Calculated properties

Crystal & Symmetry & System & Theory & Result & expt. \\
\hline
Ga$_{2}$O$_{3}$ & No. 194 & - & LC-ωPBE & computed smallest direct gap 9.623 eV; shear modulus (Hill average) 90.27 GPa; Young's modulus (Hill average) 240.4 GPa; elastic constant C11 376.9 GPa; elastic constant C12 258.3 GPa; elastic constant C13 128.5 GPa & Ga2O3 (C2/m): Young's modulus 209.3 GPa (single crystal, resonant ultrasound spectroscopy); Ga2O3 (β, C2/m): smallest direct gap 4.9 eV (ARPES), shear modulus 88 GPa (Voigt average from measured single-crystal stiffnesses) \\
ZnAl2O4 spinel & Fd-3m & +1% uniaxial strain along [110], other dimensions held & hybrid DFT (HSE06) & computed smallest direct gap 5.825 eV; energy relative to the unstrained cell 0.944 meV/atom; uniaxial stress, positive in tension 3.749 GPa & - \\
CuGaSi$_{2}$O$_{6}$ & No. 146 & ε$_{biax}$ = +2% in the (0001) plane & Hartree-Fock & computed smallest direct gap 12.83 eV & - \\
Rb$_{2}$AgLaCl$_{6}$ & No. 225 & ε$_{biax}$ = -1.5% in the (110) plane & HSE06@PBE & computed smallest direct gap 5.505 eV & - \\
BiPSe$_{3}$ & No. 11 & lattice parameters set to BiAsSe$_{3}$ values & GW (G0W0 from r²SCAN) & computed smallest direct gap 1.018 eV & - \\
K$_{2}$CuAuCl$_{6}$ & No. 139 & - & AM05 & computed smallest direct gap 0.304 eV & - \\
TlSe-type InGaSe2 & I4/mcm & +1.6% uniaxial strain along [110] & HISS & computed smallest direct gap 0.461 eV; energy relative to the unstrained cell 0.699 meV/atom; uniaxial stress, positive in tension 0.539 GPa & - \\
Sr2AuP & R3m & on the lattice of Ba2AuP & LC-ωPBE+SOC & computed smallest direct gap 5.381 eV; shear modulus (Hill average) 5.64 GPa; Young's modulus (Hill average) 14.93 GPa; elastic constant C11 41.77 GPa; elastic constant C12 11.06 GPa; elastic constant C13 0.69 GPa & - \\
LaFCl2 & P63/mmc & - & HSE12s & computed smallest direct gap 6.129 eV & - \\
CoI3 & C2/m & +0.8% uniaxial strain along [010] & SCAN0 & computed smallest direct gap 2.659 eV & - \\
MgZn4O5 & Immm & +2% biaxial strain in the (001) plane, other dimensions held & hybrid DFT (HSE06) & computed smallest direct gap 2.835 eV & Zn0.8Mg0.2O (alloy, Fm-3m): smallest direct gap 4.73 eV (film, abstract says band gap) \\
C$_{2}$H$_{4}$P$_{4}$ & No. 9 & - & HSE06+D3 & computed smallest direct gap 3.141 eV; hole mass (harmonic mean over directions) 2.235 m_e & - \\
ordered Sr$_{0.5}$Ca$_{1.5}$ZnNAs & No. 6 & - & DFT (r2SCAN) & computed smallest direct gap 1.345 eV & - \\
Ba$_{2}$ZnS$_{3}$ & No. 62 & ε$_{biax}$ = -0.8% in the (001) plane & DFT-PBEsol & computed smallest direct gap 1.839 eV & unstrained Ba2ZnS3 (Pnma): band gap 3.18 eV (powder, optical absorption spectrum) \\
FrKNaBi & P-3m1 & - & DFT (r2SCAN) & computed smallest direct gap 0.244 eV & - \\
Zn$_{2}$SiO$_{4}$ phase II & - & - & sX-LDA & computed smallest direct gap 4.642 eV & Zn2SiO4 (willemite, R-3): band gap 5.4 eV \\
As$_{3}$N$_{5}$ & No. 15 & lattice parameters set to P$_{3}$N$_{5}$ values & DFT (r2SCAN) & computed smallest direct gap 3.066 eV & - \\
C$_{26}$H$_{26}$S$_{2}$ & No. 2 & pressurized to 1 GPa & HSE06+D3(BJ) & computed smallest direct gap 3.086 eV; hole mass (harmonic mean over directions) 1.677 m_e & - \\
ordered CdBe$_{2}$Se$_{1.5}$Te$_{1.5}$ & No. 156 & (0001)-plane biaxial strain: +2.4%, cell clamped out of plane & CAM-B3LYP & computed smallest direct gap 4.010 eV & - \\
CsRb$_{2}$CdF$_{5}$ & No. 71 & - & DFT-PBEsol & computed smallest direct gap 4.450 eV & - \\
Sr$_{2}$ZnPBi & No. 36 & pressurized to 4 GPa & HSE12 & computed smallest direct gap 0.625 eV & - \\
ordered Mg$_{0.25}$Cd$_{0.75}$Te & No. 121 & - & PBEsol+D3(BJ) & computed smallest direct gap 1.094 eV & - \\
K2CdTiO4 & I-4 & +1.12% shear strain between [001] and [110] & DD-RSH-CAM & computed smallest direct gap 6.825 eV & - \\
SrCu2O2 & I41/amd & - & GW (G0W0 from r²SCAN) & computed smallest direct gap 2.704 eV & band gap 3.3 eV (tetragonal, direct) \\